Computed values

Within DFT (PBEsol), a Sn$_{\mathrm{Fe}}$ center in cubic perovskite SrFeO$_{3}$ (Pm$\bar{3}$m) (sublattice concentration 1/7) is found to have a near-Fermi-level density of states (DOS, window half-width ≈ 0.4 eV) of 0.239 states/eV per atom, a spin polarization P close to the Fermi level of -32.82 %, a total spin moment m$_{s}$ of the cell of 20.22 μB and a maximum local spin moment of 2.644 μB.
Within DFT (r2SCAN), the Sr-Al compound Sr$_{5}$Al$_{6}$ (P$\bar{6}$m2) is found to have a near-Fermi-level density of states (DOS, window half-width ≈ 0.4 eV) of 0.568 states/eV per atom.
Within hybrid DFT (HSE06), a neutral Sr interstitial in Sr2Au (Pnnm) (24-atom cell) is found to have a near-Fermi-level density of states (DOS, window half-width ≈ 0.4 eV) of 0.625 states/eV per atom.
Within WC, CsCl-type VRu is found to have a near-Fermi-level density of states (DOS, window half-width ≈ 0.4 eV) of 1.646 states/eV per atom.
Pd substituting for Pt (site 1 of 2) in Pt4Cu3 (R3) (1 in 16) was studied in vdW-DF2, where its near-Fermi-level density of states (DOS, window half-width ≈ 0.4 eV) equals 0.779 states/eV per atom.
Within DFT (r2SCAN), Bi substituting for As in Pa3As4 (I-43d) (1 in 16) is found to have a near-Fermi-level density of states (DOS, window half-width ≈ 0.4 eV) of 1.734 states/eV per atom.
TaMoS3Te (Pm) was studied in optB88-vdW, where its near-Fermi-level density of states (DOS, window half-width ≈ 0.4 eV) equals 0.359 states/eV per atom.
A neutral Sc$_{\mathrm{Co}}$ center in Sc-Co-Zn compound Sc$_{3}$CoZn$_{2}$ (P4/mmm) (cell size N$_{atoms}$ = 24) was studied in DFT (PBEsol), where its near-Fermi-level density of states (DOS, window half-width ≈ 0.4 eV) equals 0.903 states/eV per atom and its maximum local spin moment equals 0.000 μB.
Within DFT (r2SCAN), Br substituting for S in HgFeC4N4S4 (I-4) (1 in 8) is found to have a near-Fermi-level density of states (DOS, window half-width ≈ 0.4 eV) of 0.176 states/eV per atom, a spin polarization P close to the Fermi level of -91.45 %, a total spin moment m$_{s}$ of the cell of 7 μB and a maximum local spin moment of 3.289 μB.
A Zn$_{\mathrm{Cu}}$ center (site 1 of 2) in copper bismuth selenide Cu$_{3}$BiSe$_{4}$ (Pmn2$_{1}$) (sublattice concentration 1/12) was studied in DFT (PBEsol), where its near-Fermi-level density of states (DOS, window half-width ≈ 0.4 eV) equals 0.582 states/eV per atom.
the Nb-Pt-Pd compound NbPt$_{5}$Pd$_{2}$ (I4/mmm) was studied in hybrid DFT (HSE06), where its near-Fermi-level density of states (DOS, window half-width ≈ 0.4 eV) equals 0.631 states/eV per atom.
Within DFT (PBEsol), the Rh-Co-Ni-Al compound RhCoNi$_{4}$Al$_{6}$ (Pmm2) is found to have a near-Fermi-level density of states (DOS, window half-width ≈ 0.4 eV) of 0.492 states/eV per atom, a spin polarization P close to the Fermi level of -0.47 % and a maximum local spin moment of 0.300 μB.
Zn substituting for Pt (11-fold site) in Pt2Si (P31m) (1 in 18) was studied in DFT (r2SCAN), where its near-Fermi-level density of states (DOS, window half-width ≈ 0.4 eV) equals 0.143 states/eV per atom.
An As$_{\mathrm{Ge}}$ center in calcium gold germanide CaAu$_{2}$Ge$_{2}$ (I4/mmm) (sublattice concentration 1/10) was studied in vdW-DF3-opt2, where its near-Fermi-level density of states (DOS, window half-width ≈ 0.4 eV) equals 0.309 states/eV per atom.
A Si$_{\mathrm{Ir}}$ center in Nb-Ir compound Nb$_{3}$Ir (Pm$\bar{3}$n) (25% Si doping) was studied in DFT (LDA), where its near-Fermi-level density of states (DOS, window half-width ≈ 0.4 eV) equals 0.847 states/eV per atom.
Within DFT (LDA), full-Heusler Co$_{2}$FeAl is found to have a near-Fermi-level density of states (DOS, window half-width ≈ 0.4 eV) of 0.675 states/eV per atom, a spin polarization P close to the Fermi level of -33.37 % and a maximum local spin moment of 2.622 μB. As measured, CoFe0.5Al0.5 (Pm-3m) has an ordered moment of 2.68 μB (film, 10 nm, for Fe, 300 K, XMCD sum rules).
A Sr$_{\mathrm{Ba}}$ center in Ba$_{2}$NiSbO$_{6}$ (I4/mmm) (sublattice concentration 1/6) was studied in hybrid DFT (HSE06), where its near-Fermi-level density of states (DOS, window half-width ≈ 0.4 eV) equals 0.135 states/eV per atom.
Within HSE06+D3(BJ), an I$_{\mathrm{Te}}$ center (site 1 of 4) in ordered Hf$_{0.5}$Zr$_{0.5}$TaTe$_{4}$ (P$\bar{3}$m1) (sublattice concentration 1/24) is found to have a near-Fermi-level density of states (DOS, window half-width ≈ 0.4 eV) of 0.392 states/eV per atom.
the lead tin mercury telluride PbSn$_{2}$HgTe$_{4}$ (Pmmm) was studied in DFT (LDA) (remark: doubtful), where its near-Fermi-level density of states (DOS, window half-width ≈ 0.4 eV) equals 0.241 states/eV per atom.
ordered AlAs$_{0.5}$Sb$_{0.5}$ (Cm) was studied in hybrid DFT (HSE06), where its near-Fermi-level density of states (DOS, window half-width ≈ 0.4 eV) equals 0.243 states/eV per atom.
A Ni$_{\mathrm{Pd}}$ center (14-fold site) in magnesium yttrium palladium phosphide MgYPd$_{5}$P$_{2}$ (P4/mmm) (sublattice concentration 1/20) was studied in r2SCAN+rVV10, where its near-Fermi-level density of states (DOS, window half-width ≈ 0.4 eV) equals 0.262 states/eV per atom.
Ag substituting for Mo in Mo2GaC MAX phase (P63/mmc) (6.25% Ag) was studied in DFT (PBEsol), where its near-Fermi-level density of states (DOS, window half-width ≈ 0.4 eV) equals 0.543 states/eV per atom.
Within DFT (r2SCAN), an Ir$_{\mathrm{In}}$ center in D022 Pd$_{3}$In (sublattice concentration 1/8) is found to have a near-Fermi-level density of states (DOS, window half-width ≈ 0.4 eV) of 0.669 states/eV per atom.
An Al$_{\mathrm{Si}}$ center in calcium rhodium silicide CaRh$_{2}$Si$_{2}$ (I4/mmm) (sublattice concentration 1/10) was studied in DFT (PBEsol), where its near-Fermi-level density of states (DOS, window half-width ≈ 0.4 eV) equals 0.354 states/eV per atom.